First-principles data

PdPt<sub>3</sub>Si<sub>4</sub> (palladium platinum silicide) in Pm
functional: AM05
remark: doubtful: it includes the strain energy of another functional's geometry
formation energy from the elements: -0.73 eV per atom

TaHf<sub>2</sub>Se<sub>4</sub>Te<sub>2</sub> in C2/m, 2D sheet, 2 layers
functional: r2SCAN+D3(BJ)
energy of cleavage: 0.36 J/m²

Y<sub>2</sub>RuCoSi<sub>2</sub> (yttrium ruthenium cobalt silicide) in P-4m2, point defect V<sub>Ru</sub><sup>×</sup>, 24-atom cell
functional: DFT (PBEsol)
mean radial displacement of the defect's first coordination shell (positive outward): -0.164 Å
maximum host-atom displacement: 0.184 Å

ordered InAs<sub>0.875</sub>Sb<sub>0.125</sub> in R3, point defect N<sub>As</sub> (site 2 of 3), 1 in 14
functional: PET-OMat-S (machine-learned potential)
energy of substitution: 1.33 eV

ZnO2 in Pa-3, Cu substituting for Zn, 1 in 16
functional: r2SCAN+D4
energy of substitution: 2.16 eV

Heusler GaPd<sub>2</sub>Sc
functional: r2SCAN meta-GGA
volume: 15.9 Å³/atom
measured: volume 15.97 Å³/atom (diffraction)

ZnPbSeTe in P3m1, 2D sheet, 3 layers
functional: HSEsol
theoretical band gap: 0.92 eV

MgZn3STe3 in Amm2, neutral S-on-Te antisite (next to 1 Mg and 3 Zn), 32-atom cell
functional: HSE06 hybrid DFT
theoretical maximum bandgap in the neighbourhood of the Fermi energy: 1.406 eV
theoretical energy of the lowest unoccupied state relative to the highest occupied state: 1.406 eV

TiCo<sub>2</sub>P<sub>2</sub> (titanium cobalt phosphide) in P-3m1
functional: DFT-LDA
DOS within ~0.2 eV of E<sub>F</sub>: 0.777 states/eV per atom

CoI<sub>2</sub>O<sub>6</sub> in P2<sub>1</sub>, point defect P<sub>O</sub> (site 1 of 6), 1 in 24
functional: MS0
remark: doubtful: it includes the strain energy of another functional's geometry
energy of substitution: 4.60 eV

Hf<sub>5</sub>NbN<sub>6</sub> (hafnium niobium nitride) in R32, point defect Sn<sub>Hf</sub> (site 2 of 2), 20% Sn
functional: DFT (PBEsol)
DOS within ~0.4 eV of E<sub>F</sub>: 0.309 states/eV per atom

Sr<sub>3</sub>Ga<sub>2</sub>P<sub>4</sub> (strontium gallium phosphide) in C2/c, point defect Hg<sub>Ga</sub>, 1 in 8
functional: r2SCAN meta-GGA
cell parameter a: 13.25 Å
b lattice parameter: 10.29 Å
lattice parameter c: 6.652 Å
average distance from the dopant site to its 4 nearest neighbors: 2.597 Å
relative change in volume per atom: 0.906 %

CoPt<sub>2</sub>Cu intermetallic in R3m, (11-20) face, 4.0 Å film
functional: EAM (force field)
γ<sub>surf</sub>: 2.48 J/m²

SnTiNb<sub>2</sub>S<sub>8</sub> (tin titanium niobium sulfide) in C2, 2D sheet, 1 layer
functional: HSE06+D3(BJ)
DOS within ~0.2 eV of E<sub>F</sub>: 0.283 states/eV per atom

Sr2Pd4GeAs3 in P-4m2, neutral As vacancy (4-fold site), 30-atom cell
functional: DFT (PBEsol)
remark: doubtful: it relaxed to a cell whose proportions differ from the given one's by over 8%
DOS within ~0.4 eV of E<sub>F</sub>: 0.539 states/eV per atom

Zr<sub>3</sub>NO in R-3, point defect V<sub>N</sub><sup>×</sup>, 30-atom cell
functional: HSE06 hybrid DFT
DOS within ~0.4 eV of E<sub>F</sub>: 0.339 states/eV per atom